Within GGA-PBEsol, Ti6CN5 (C2/m, monoclinic) (+2.25% biaxial strain in the (100) plane) is found to have a density of states within about 0.4 eV of the Fermi level of 0.375 states/eV per atom.
Within MACE-MPA-0 (machine-learned potential), alpha-titanium (at 12 GPa) is found to have a volume of 16.1 Å³ per atom. Measurements on Ti (P63/mmc) at ambient pressure find a volume of 17.66 Å³/atom (diffraction).
Within GGA-PBE, hexagonal-diamond germanium (P6_3/mmc, hexagonal) (-1% biaxial strain in the (0001) plane) is found to have a volume of 23.5 Å³ per atom. Measurements on unstrained Ge (Fd-3m) find a volume of 22.64 Å³/atom (298 K, diffraction).
Within PET-OMat-S (machine-learned potential), Ga2O3 (gallium oxide) (P-3m1, trigonal) is found to have an elastic constant C11 of 205.8 GPa, an elastic constant C12 of 201.6 GPa, an elastic constant C13 of 21.00 GPa, an elastic constant C33 of 71.86 GPa and an elastic constant C44 of 11.14 GPa.
Within DFT-LDA, CoBN2 (P-3m1, trigonal) (at 8 GPa) is found to have a calculated band gap of 0.00 eV.
Within GGA-PBEsol, ordered NbAs0.5P0.5 (Imm2, orthorhombic) (remark: doubtful) is found to have a density of states within about 0.2 eV of the Fermi level of 0.185 states/eV per atom.
yttrium nickel bismuth antimonide (Y2Ni2BiSb) (R3m, rhombohedral) (+1.5% biaxial strain in the (0001) plane) was studied in GGA-PBEsol, where its lattice constant a equals 4.542 Å, its lattice constant c equals 21.70 Å, its density equals 8.044 g/cm³, its mean distance to the nearest neighbour equals 2.696 Å, its shortest distance from Y to its first shell of neighbours equals 2.665 Å and its longest distance from Y to its first shell of neighbours equals 3.210 Å.
barium yttrium tantalum fluoride (Ba2YTaF12) (C222, orthorhombic) was studied in AM05 (remark: doubtful), where its hole mass (harmonic mean over directions) equals 5.914 m_e.
ordered NbS0.5Se1.5 (P3m1, trigonal) was studied in GFN1-xTB (tight binding) (remark: without LO-TO splitting), where its highest zone-center phonon equals 318 cm⁻¹.
Within optB88-vdW, demicheleite-(Cl) (bismuth sulfochloride) (+4.5% uniaxial strain along [001], other dimensions held) is found to have an energy relative to the unstrained cell of 3.699 meV/atom and a uniaxial stress, positive in tension of 0.878 GPa.
Li (lithium) (Fm-3m, cubic) was studied in WC, where its density of states within about 0.2 eV of the Fermi level equals 0.495 states/eV per atom, its mean Fermi velocity equals 7.990 10⁵ m/s, its Drude plasma energy (mean over directions) equals 6.659 eV and its resistivity times mean free path, ρλ (mean over directions) equals 9.380 10⁻¹⁶ Ω m². In the lab, Li (Im-3m) shows a plasma energy of 6.4 eV (Drude fit to optical data).
Within SevenNet-0+D3(BJ) (machine-learned potential), Nb2O5 (niobium pentoxide) (Pmmn, orthorhombic) (+0.75% biaxial strain in the (010) plane) is found to have a volume of 14.6 Å³ per atom. As measured, unstrained Nb2O5 (C2/c) has a volume of 11.91 Å³/atom (diffraction).
Within GGA-PBE, intermetallic Li4Sr (P6_3/mmc, hexagonal) (+1.2% uniaxial strain along [0001]) is found to have a mean transverse strain of -0.380 %.
Within DFT-LDA, FeTe (Cmme) (+2.4% biaxial strain in the (001) plane) is found to have a density of states within about 0.4 eV of the Fermi level of 0.873 states/eV per atom and a largest spin moment on one atom of 1.708 μB. Experimentally, unstrained FeTe (P4/nmm) has an ordered moment of 2 μB (for Fe).
ordered Cd0.5Zn0.5Te (Pmm2, orthorhombic) (+1.5% biaxial strain in the (001) plane, other dimensions held) was studied in PBE0@PBE, where its calculated smallest direct gap equals 2.085 eV.
titanium niobium vanadium silicide (Ti2NbVSi4) (Pmmm, orthorhombic) (+1.5% biaxial strain in the (001) plane) was studied in GGA-PBEsol, where its volume equals 14.4 Å³ per atom.